First-principles data

Q: What does PBE+D3(BJ) give for In₃GaSe₃S (P3m1)?
A: The lattice constant a is 3.919 Å, the lattice constant c is 16.41 Å, the density is 5.198 g/cm³, the mean distance to the nearest neighbour is 2.582 Å, the shortest distance from In to its first shell of neighbours is 2.544 Å and the longest distance from In to its first shell of neighbours is 2.790 Å.

Q: What does GGA-PBE give for magnetite (Fe3O4) (Fd-3m) (+1.2% uniaxial strain along [111]) (remark: not the ground state)?
A: The lattice constant a is 8.532 Å, the density is 4.954 g/cm³, the mean distance to the nearest neighbour is 1.979 Å, the shortest distance from Fe to its first shell of neighbours is 1.938 Å, the longest distance from Fe to its first shell of neighbours is 2.082 Å and the mean transverse strain is -0.353 %.
Experiment gives unstrained Fe3O4 (magnetite, Fd-3m) a = 8.394 Å (natural mineral from schist). Experiment gives unstrained Fe3O4 (magnetite, inverse spinel, Fd-3m) a density of 5.18 g/cm³.

Q: What does GGA-PBEsol give for HfWN₂ (P4/mmm)?
A: The lattice constant a is 3.112 Å, the lattice constant c is 4.409 Å, the density is 15.18 g/cm³ and the mean distance to the nearest neighbour is 2.201 Å.

Task: estimate the GGA-PBE result for Nb₂C (P3̄m1) (at 6 GPa).
Answer: lattice constant a 3.111 Å, lattice constant c 4.945 Å, density 7.924 g/cm³, mean distance to the nearest neighbour 2.184 Å, shortest distance from Nb to its first shell of neighbours 2.184 Å and longest distance from Nb to its first shell of neighbours 2.184 Å
Experiment gives Nb2C (Mo2C type, P-3m1) at ambient pressure a density of 7.85 g/cm³ (x-ray). Experiment gives Nb2C (Mo2C type, pseudohexagonal, P-3m1) at ambient pressure a = 3.128, c = 4.974 Å.

Q: What does GGA-PBE give for Ag₅CuSn₂ (Pmm2) (-3% biaxial strain in the (100) plane)?
A: The lattice constant a is 4.969 Å, the lattice constant b is 5.747 Å, the lattice constant c is 5.110 Å, the density is 9.563 g/cm³, the mean distance to the nearest neighbour is 2.851 Å and the shortest distance from Ag to its first shell of neighbours is 2.807 Å.

Task: estimate the GGA-PBE result for ErMn₄Sn₂ (I4/mcm).
Answer: lattice constant a 7.875 Å and lattice constant c 7.848 Å

Task: estimate the GGA-PBEsol result for TiSiO₄ (Cmmm) (at 5 GPa).
Answer: lattice constant a 6.195 Å, lattice constant b 6.246 Å, lattice constant c 2.774 Å, density 4.330 g/cm³ and mean distance to the nearest neighbour 1.814 Å

Q: What does GGA-PBE give for InGaAl₂Sb₄ (P4̄m2) (-1% uniaxial strain along [110])?
A: The lattice constant a is 4.459 Å, the lattice constant c is 12.68 Å, the density is 4.778 g/cm³, the mean distance to the nearest neighbour is 2.719 Å, the shortest distance from Ga to its first shell of neighbours is 2.708 Å and the longest distance from Ga to its first shell of neighbours is 2.708 Å.

Q: What does GGA-PBEsol give for wurtzite ZnTe (P63mc) (at 6 GPa)?
A: The lattice constant a is 4.142 Å, the lattice constant c is 6.842 Å, the density is 6.305 g/cm³, the mean distance to the nearest neighbour is 2.546 Å, the shortest distance from Zn to its first shell of neighbours is 2.546 Å and the longest distance from Zn to its first shell of neighbours is 2.548 Å.
In experiments on ZnTe (F-43m) at ambient pressure, the density is 5.51 g/cm³ (300 K). In experiments on ZnTe (wurtzite, P63mc) at ambient pressure, a = 4.31, c = 7.09 Å (298 K).

Q: What does GGA-PBE give for Mn2Fe2PtNi5 (P4mm) (-0.5% uniaxial strain along [001])?
A: The lattice constant a is 2.661 Å, the lattice constant c is 17.22 Å, the density is 9.670 g/cm³, the mean distance to the nearest neighbour is 2.530 Å, the shortest distance from Pt to its first shell of neighbours is 2.661 Å and the longest distance from Pt to its first shell of neighbours is 2.665 Å.

Q: What does GGA-PBE give for Pt₅InP (P4/mmm) (-0.5% biaxial strain in the (110) plane)?
A: The lattice constant a is 3.993 Å, the lattice constant c is 7.042 Å, the density is 16.59 g/cm³, the mean distance to the nearest neighbour is 2.554 Å, the shortest distance from In to its first shell of neighbours is 2.811 Å and the longest distance from In to its first shell of neighbours is 2.896 Å.
Experimentally, unstrained Pt5InP (tetragonal, P4/mmm) has a = 3.93, c = 6.95 Å.

Q: What does r²SCAN give for RbBi2 (Fd-3m)?
A: The lattice constant a is 9.643 Å, the density is 7.459 g/cm³ and the mean distance to the nearest neighbour is 3.605 Å.
Experimentally, it has a = 9.586 Å (cubic MgCu2-type Laves phase, time-of-flight neutron powder diffraction).